[DFT (LDA)] ordered Hf₀.₅Ti₀.₅O₂ (P2/c): calculated band gap E_g = 2.80 eV [observed: Hf0.5Ti0.5O2 (orthorhombic, Pbcn): optical gap 3.42 eV (nanostructure, nanocrystalline sputtered film, allowed indirect transition, optical transmission)]
[PBE+U] ordered Zr₀.₂₅Ti₀.₇₅O₂ (P4̄m2), -1.5% axial strain in the [110] direction: calculated band gap E_g = 2.61 eV
[PBE+rVV10L] SnCu₃ (P6₃/mmc): calculated band gap E_g = 0.00 eV [observed: SnCu3 (Cmcm): band gap 0 eV (metallic, no gap)]
[DFT-PBEsol] In₂AgIrBa (I4mm), +0.5% axial strain in the [110] direction: calculated band gap E_g = 0.00 eV
[hybrid DFT (HSE06)] lead selenide (PbSe) (F4̄3m): calculated band gap E_g = 1.09 eV [observed: PbSe (Fm-3m): band gap 0.26 eV (295 K, optical absorption edge)]
[HSE06@PBE] Ga₃PAs₂ (Cm), +2% [010] uniaxial strain, lateral dimensions fixed: calculated band gap E_g = 1.13 eV
[GFN1-xTB (tight binding)] ordered Ge₀.₁₂₅Si₀.₈₇₅ (Pm), -1.2% axial strain in the [001] direction: calculated band gap E_g = 0.29 eV
[DFT (r2SCAN)] Sn₃TiS₄Te₄ (C2/m), strained +3.6% in shear between [100] and [010]: calculated band gap E_g = 0.00 eV
[PBE0] ordered Sn₀.₂₅Si₀.₂₅Ge₀.₅ (Cm), +2% equibiaxial strain in (001): calculated band gap E_g = 1.15 eV
[DFT-PBEsol] K2NiF4-type MgRb₂F₄: calculated band gap E_g = 6.42 eV
[DFT-PBE] Ni₃PtGe₄ (Pm), at the lattice parameters of PtNi₃Si₄: calculated band gap E_g = 0.00 eV
[vdW-DF-cx] Hf₂VS₃Se₃ (P3m1): calculated band gap E_g = 0.00 eV
[GW (G₀W₀@PBE)] ordered In₀.₅Al₀.₅N (P3m1), +3% [0001] uniaxial strain, lateral dimensions fixed: calculated band gap E_g = 1.04 eV [observed: In0.5Al0.5N (alloy, wurtzite, P63mc): optical gap 2.56 eV (film, sputtered on sapphire, degenerate n-type 10^20-10^21 cm-3, Burstein-Moss shifted)]
[DFT-PBE] rutile hafnia: calculated band gap E_g = 3.99 eV [observed: HfO2 (phase not stated): band gap 5.8 eV]
[MS2] cobalt bromide (CoBr₂), two-dimensional crystal, isotropic in-plane strain of -1.5%: calculated band gap E_g = 1.42 eV
[HSE06@PBE] CdMg2ZnO4 (Amm2) (remark: doubtful: the k-points may have missed a band edge, or a crossing of bands): calculated band gap E_g = 3.03 eV
[rSCAN] Au₂Mn (I4/mmm), ε_biax = +2.4% in the (001) plane, all other strains zero: calculated band gap E_g = 0.00 eV
[DFT (LDA)] GeSc2Se2Te2 (Imm2), -3% biaxial strain in the (001) plane: calculated band gap E_g = 0.00 eV
[DFT (r2SCAN)] FeSnF4 (Cmmm): calculated band gap E_g = 0.87 eV
[HSE06@PBE] monoclinic NaOH (P21/m), +2.25% biaxial strain in the (010) plane, other dimensions held: calculated band gap E_g = 4.66 eV
[optB88-vdW] NbSbF (R3m): calculated band gap E_g = 0.00 eV
[DFT-PBEsol] Fe4CoNi (Pm), +6.75% shear strain between [100] and [010]: calculated band gap E_g = 0.00 eV
[MS2] NiAs-type titanium arsenide: calculated band gap E_g = 0.00 eV
[WC] yttrium nickel borocarbide (YNi₂B₂C) (I4/mmm): calculated band gap E_g = 0.00 eV [observed: band gap 0 eV (a metal, no gap)]